Calculated properties

With rigid-ion Morse (force field), we obtain for protoenstatite (magnesium metasilicate) (-4.5% biaxial (010) strain at constant perpendicular cell length) a ΔE vs. the undeformed cell of 44.66 meV per atom and a direction-averaged in-plane stress σip (positive for tension) of -16.15 GPa.

Calculations on calcium carbonate in Pnma ((001) biaxial strain, ε = +1.6%) with LDA (remark: doubtful) yield a reciprocal of the direction-averaged inverse hole effective mass of 2.593 m_e.

With PBEsol, we obtain for ordered Ba0.5Sr0.5Cu2O2 in I-4m2 a V/N of 15.4 Å³/atom.

With optB88-vdW, we obtain for ordered In0.25Ga0.75Se0.75S0.25 in P3m1 an electron band mass of 0.11 m_e.

Calculations on BeO in F-43m (+1.6% biaxial strain in the (111) plane) with WC yield a computed band gap Eg of 6.61 eV. In the lab, unstrained BeO (adamantine) shows a band gap of 10.5 eV (300 K).

With optB88-vdW, we obtain for SnSe in Cmcm (-1.5% uniaxial strain along [100]) a reciprocal of the direction-averaged inverse hole effective mass of 0.119 m_e. As measured, unstrained SnSe (orthorhombic, distorted NaCl, Pnma) has a hole mass of 0.15 m_e.

Calculations on 2H-WSe2 in P63/mmc with PBE+D3(BJ) yield an electron band mass of 0.45 m_e.

Calculations on ordered Ga0.125Al0.875N in Pm with PBE yield a min. optical phonon freq. at Γ (imag. as negative) of 140.3 cm-1, a ⟨ε∞⟩ of 4.689 and a direction-averaged n(0) of 2.165.

Calculations on anhydrous lithium hydroxide in P4/nmm with PBEsol+D3(BJ)-ATM yield a V/N of 8.2 Å³/atom. Measurements on it find a volume of 9.08 Å³/atom (diffraction).

With PBEsol, we obtain for the niobium germanide Nb2Ge in P-3m1 a DOS within ~0.2 eV of EF of 0.571 states/eV per atom, a Fermi velocity averaged over the Fermi surface of 5.008 10⁵ m/s, a Hill-averaged shear modulus GH of 41.15 GPa, an isotropic Young's modulus in the Voigt–Reuss–Hill (VRH) scheme of 113.7 GPa, a second-order elastic constant C11 of 206.5 GPa and a second-order elastic constant C12 of 115.7 GPa.

With PBEsol, we obtain for rock-salt yttrium monoarsenide in Fm-3m ([001] axis strained uniaxially by -1.5%) a min. optical phonon freq. at Γ (imag. as negative) of 187.5 cm-1.

With PBE, we obtain for Pb2GaSbO6 in P4/mmm ((100) biaxial strain, ε = +1%) a ΔE vs. the undeformed cell of 1.930 meV per atom and a direction-averaged in-plane stress σip (positive for tension) of 2.588 GPa.

With GFN1-xTB (tight binding), we obtain for WMoS2Se2 in P-6m2 (-1.5% biaxial strain in the (0001) plane) (remark: doubtful: it relaxed to a cell whose proportions differ from the given one's by over 8%) a V/N of 17.7 Å³/atom.

With HSE06+D3(BJ), we obtain for lithium bismuthate in R-3c a computed Eg (direct) of 1.779 eV. In experiments on LiBiO3 (Pccn), the optical gap is 1.8 eV (diffuse reflectance).

Calculations on Ge3N4 in I-43d with PET-OMat-S (machine-learned potential) yield a V/N of 11.6 Å³/atom.

Calculations on half-Heusler ScAuSn in F-43m (+3% uniaxial strain along [001]) with PBEsol yield a min. optical phonon freq. at Γ (imag. as negative) of 155.3 cm-1.

Calculations on CrSi2-type tantalum digermanide with RPBE yield a DOS within ~0.2 eV of EF of 0.382 states/eV per atom.

Calculations on ordered Ba0.5Sr0.5HfO3 in P4/mmm ((001) biaxial strain, ε = -0.75%) with PBEsol yield a computed band gap Eg of 3.60 eV.

Calculations on the magnesium indium hafnium oxide MgIn2HfO6 in P-3m1 with MACE-MPA-0 (machine-learned potential) yield a V/N of 13.0 Å³/atom.

Calculations on the calcium lead oxide Ca3PbO in Pm-3m (lattice fixed to that of Ba3PbO) with PBE yield a K0 of 4 GPa.

Calculations on fluorite-type PtSn2 ((001) biaxial strain, ε = -2.4%) with PBEsol yield a computed band gap Eg of 0.00 eV.

With PBEsol, we obtain for SnSi2C3 in I-4m2 (-1.2% biaxial strain in the (001) plane) a unit-cell parameter a of 3.192 Å, a cell parameter along the c axis of 13.96 Å, a density of 4.926 g/cm³, a mean nearest-neighbour distance of 1.937 Å, a smallest first-neighbour distance of carbon of 1.895 Å and a maximum distance from C to its first-shell neighbors of 2.126 Å.

Calculations on PbZn3Se2Te2 in Cm with PBEsol yield an electron band mass of 0.18 m_e.

With PBE+D3(BJ), we obtain for magnesium titanium trioxide in P4mm (remark: doubtful: the cell is unstable against strain in DFT) a second-order elastic constant C11 of 169.1 GPa, a second-order elastic constant C12 of 41.02 GPa, a second-order elastic constant C13 of 46.55 GPa, a second-order elastic constant C33 of 78.93 GPa and a second-order elastic constant C44 of -82.90 GPa.